DFT-PBEsol run on LiH in R3m, -1.5% biaxial strain in the (0001) plane finished: ε(0) = 12.3; vs observed: unstrained LiH (Fm-3m): static permittivity 12.9
DFT (r2SCAN) run on Hf1 Ni1 Zn2 in F4̄3m, No. 216, same cell size and shape as HfPdZn₂ (remark: doubtful: differences from other cells or methods may come from unequal k-meshes, smearings or other settings) finished: minimum optical phonon frequency ω_min at the Γ point (imaginary modes negative) = 105.9 cm^-1
hybrid DFT (HSE06) run on PtAg5 in P2/m finished: average volume per atom = 17.1 Å³/atom
vdW-DF-C09 run on As2 Mg1 O6 in P3̄1m, No. 162 (remark: without LO-TO splitting) finished: highest-frequency Γ mode without LO–TO splitting = 698 cm^-1
WC run on beta-ZrSi finished: calculated electronic band gap = 0.00 eV; vs observed: ZrSi (phase not stated): band gap 0 eV (metallic, no gap)
r2SCAN+D3(BJ) run on stibnite-type Bi₂S₃, under +2.4% shear between [010] and [100] (remark: without LO-TO splitting) finished: highest-frequency Γ mode without LO–TO splitting = 307 cm^-1
SevenNet-0 (machine-learned potential) run on Ge8 Pb3 Sn1 in Pmm2, No. 25, at 0.5 GPa (remark: doubtful: it relaxed to a cell whose proportions differ from the given one's by over 8%; without LO-TO splitting) finished: highest-frequency Γ mode without LO–TO splitting = 213 cm^-1
hybrid DFT (HSE06) run on CuAu-ordered CuInS2 in P-4m2, -1.5% biaxial strain in the (110) plane finished: calculated lowest direct band-gap energy E_dir = 1.174 eV, ΔE vs. the undeformed cell = 2.211 meV atom⁻¹, ⟨σ∥⟩ (tension positive) = -1.107 GPa; vs observed: unstrained CuInS2 (tetragonal, I-42d): band gap 1.5 eV (direct)
HSE12s run on Co2 Sr1 Zr1 in P4/mmm, No. 123 finished: magnetic moment = 0.57 μ_B/atom
BEEF-vdW run on LuInGa in P-6m2 finished: calculated electronic band gap = 0.00 eV
DFT (r2SCAN) run on Ge2 Si5 Sn1 in Cm, No. 8 finished: ΔEf = 0.18 eV atom⁻¹
DFT (r2SCAN) run on Al2 Ba1 O7 Sb2 in R32, No. 155, uniaxial strain ∥ [112̄0]: +1.2% finished: minimum optical phonon frequency ω_min at the Γ point (imaginary modes negative) = 48.83 cm^-1, direction-averaged optical dielectric constant = 3.250, n∞ (orientational average) = 1.803
PET-OMat-S+D3(BJ) (machine-learned potential) run on H1 I1 S1 Ti1 in R3m, No. 160 finished: shear modulus (VRH average) = 31.96 GPa, Young's modulus (Voigt–Reuss–Hill average) = 80.61 GPa, c11 = 173.1 GPa, c12 = 45.65 GPa, c13 = 12.95 GPa, c33 = 73.25 GPa
hybrid DFT (HSE06) run on Ge1 Si3 in C2/m, No. 12 finished: calculated lowest direct band-gap energy E_dir = 1.168 eV
hybrid DFT (HSE06) run on Sc3Co2Ga in P4/mmm finished: ΔEf = -0.61 eV atom⁻¹
DFT-PBEsol run on Ga5 In3 N8 in P3m1, No. 156 finished: minimum optical phonon frequency ω_min at the Γ point (imaginary modes negative) = 42.21 cm^-1, isotropic average of the lattice thermal conductivity tensor at 300 K = 56.88 W/mK, lattice contribution to the thermal conductivity normal to the c axis at 300 K = 70.62 W/mK, κL,c(300 K) = 29.41 W/mK, mean κ_lat of the monoisotopic crystal at T = 300 K = 61.07 W/mK